DFT results

Q: What does rVV10 give for HfMoSe4 in C2/m?
A: The net magnetic moment μ is 0.15 Bohr magnetons per atom.

Task: estimate the BLYP result for Ir₉FeCr₂ in #164.
Answer: net magnetic moment μ 0.41 Bohr magnetons per atom

Q: What does optB86b-vdW give for CmCo2 in Fd-3m (remark: not the ground state; doubtful: the run may have ended in a false, metastable or unconverged electronic or spin state)?
A: The net magnetic moment μ is 0.00 Bohr magnetons per atom.

Q: What does optB88-vdW give for Al₃Rh₂Mn in #123 (+1.5% biaxial strain in the (001) plane)?
A: The net magnetic moment μ is 0.33 Bohr magnetons per atom.

Q: What does r2SCAN+rVV10 give for PdNiF6 in R-3 (+2.25% shear strain between [0001] and [11-20])?
A: The net magnetic moment μ is 0.25 Bohr magnetons per atom.
In the lab, unstrained PdNiF6 (LiSbF6 type, R-3) shows a saturation moment per atom of 0.177 μB (4.2 K, magnetization vs 1/H).

Task: estimate the r2SCAN result for HfCo2Ga in Fm-3m.
Answer: net magnetic moment μ 0.26 Bohr magnetons per atom
As measured, HfCo2Ga (Fm-3m) has a saturation moment per atom of 0.135 μB (L2_1).

Q: What does optB86b-vdW give for WIr₃O₈ in #71?
A: The net magnetic moment μ is 0.00 Bohr magnetons per atom.

Task: estimate the r2SCAN+rVV10 result for Mn₂La₂O₃S₂ in #139 (on the lattice of La2Fe2O3S2).
Answer: net magnetic moment μ 1.11 Bohr magnetons per atom

Q: What does r2SCAN+SOC give for MoTaS₃Te in #156 (+1% biaxial strain in the (0001) plane) (remark: doubtful: a missing or small moment may come from starting with too little spin, or none)?
A: The net magnetic moment μ is 0.01 Bohr magnetons per atom.

Q: What does WC give for InAg₂PdCo in #156?
A: The net magnetic moment μ is 0.39 Bohr magnetons per atom.

Q: What does PBEsol give for Pt₃Co in #12 (+1.2% biaxial strain in the (001) plane)?
A: The net magnetic moment μ is 0.71 Bohr magnetons per atom.
Experiment gives unstrained Co0.25Pt0.75 (Pm-3m) a saturation moment per atom of 0.7 μB.

Q: What does HSE12s give for Cr₂YGeSi in #107 (remark: not the ground state)?
A: The net magnetic moment μ is 1.43 Bohr magnetons per atom.

Task: estimate the rVV10 result for CrCaBr₅Cl in #1.
Answer: net magnetic moment μ 0.25 Bohr magnetons per atom

Task: estimate the HSE06 result for VCa₅O₆ in #12 (-1% uniaxial strain along [010]) (remark: not the ground state).
Answer: net magnetic moment μ 0.25 Bohr magnetons per atom

Q: What does vdW-DF2 give for NiPd₂Ta in #123 (-3.6% biaxial strain in the (001) plane, other dimensions held)?
A: The net magnetic moment μ is 0.13 Bohr magnetons per atom.

Task: estimate the HSE06 result for SnNi₂O₄ in #227 (on the lattice of Ni2GeO4).
Answer: net magnetic moment μ 0.57 Bohr magnetons per atom

Task: estimate the PBEsol result for Ni₃Nb in #221.
Answer: net magnetic moment μ 0.11 Bohr magnetons per atom

Task: estimate the AM05 result for Co₅W in #189 (on the lattice of CuCo5).
Answer: net magnetic moment μ 0.53 Bohr magnetons per atom

Q: What does HSE06 give for VNi₂AgS₄ in #111?
A: The net magnetic moment μ is 0.25 Bohr magnetons per atom.

Task: estimate the TASK result for W2V2SSe7 in P3m1.
Answer: net magnetic moment μ 0.17 Bohr magnetons per atom

Task: estimate the HSE06 result for Pt₂FeSb in #139 (remark: doubtful: it relaxed to a cell whose proportions differ from the given one's by over 8%).
Answer: net magnetic moment μ 1.01 Bohr magnetons per atom

Q: What does HSE06 give for GaFe₂Y₂ in #71?
A: The net magnetic moment μ is 0.96 Bohr magnetons per atom.

Q: What does PBEsol+SOC give for Cd₂Fe in #63?
A: The net magnetic moment μ is 0.84 Bohr magnetons per atom.

Q: What does HSE06+D3(BJ) give for WVSe₃Te in #156 (on the lattice of NbWSe3Te)?
A: The net magnetic moment μ is 0.17 Bohr magnetons per atom.